Calculated properties

rhombohedral Cr2S3 (R-3) / GW (G0W0 from r2SCAN) / calculated minimum direct band gap: 1.71 eV / calculated E_g (with SOC): 1.43 eV / magnitude of the valence-band-edge exchange splitting: 0.09 eV / energy separation between the spin-up and spin-down conduction band minima: 0.42 eV / quasiparticle weight at the valence band maximum: 0.70 / quasi-particle pole strength at the conduction band bottom: 0.68 [lab value: band gap 0.98 eV (powder, UV-Vis absorption)]
LaCuO3 (P4/mbm) / DFT-HSE06 / calculated energy gap: 1.67 eV
InGa2Te4 (P-42m) / r2SCAN+rVV10 / partial DOS of In 5s states at E_F per eV and In atom: 0.12 / partial DOS of In 5p states at E_F per eV and In atom: 0.083 / partial DOS of Ga 4s states at E_F per eV and Ga atom: 0.36 / partial DOS of Ga 4p states at E_F per eV and Ga atom: 0.17 / partial DOS of Te 5s states at E_F per eV and Te atom: 0.038 / partial DOS of Te 5p states at E_F per eV and Te atom: 0.27
Fe4NiPt (Pmmm) / DFT-r2SCAN / N(E_F): 0.57 per eV per atom
Zr5Mn4Zn (P4/mmm) / DFT-r2SCAN / Zn-site V_zz: -3.83 ×10²¹ V/m² / EFG asymmetry parameter η at the Zn site: 0.00 / Zn quadrupolar coupling magnitude: 11.3 MHz / highest ν_NQR(Zn): 3.39 MHz
Mg2IrH7 (R-3m) / DFT-r2SCAN / bulk elastic modulus: 48 GPa
MoPt12Zn3 (P4/mmm) / DFT-r2SCAN / abs(m_spin) on Mo (SOC): 0.39 Bohr magnetons / total spin magnetic moment with spin-orbit coupling: 0.47 μB per formula unit
cubic lithium antimonide / DFT-r2SCAN / ΔE_hull: 10 meV atom⁻¹ / cohesive energy: 2.55 eV per atom / density ρ: 3.38 g/cc / spin-orbit-corrected formation energy per atom: -0.731 eV per atom [lab value: density 3.34 g/cm³ (β, BiF3 type, X-ray density)]